[r2SCAN + SOC] Nb₂SnO₆ (#146): r2SCAN E_g w/ SOC = 2.51 eV [experiment: Nb2SnO6 (C2/c): band gap 2.4 eV]
[r2SCAN + SOC] SnS₂ (#122): r2SCAN E_g w/ SOC = 2.17 eV [experiment: SnS2 (P-3m1): band gap 2.22 eV (single crystal, n-type, grown by chlorine vapor transport)]
[r2SCAN + SOC] InPS₄ (#20): r2SCAN E_g w/ SOC = 2.36 eV [experiment: InPS4 (I-4): band gap 3.44 eV]
[r2SCAN + SOC] C₂H₈CdN₄O₈Re₂S₂ (#2): r2SCAN E_g w/ SOC = 3.20 eV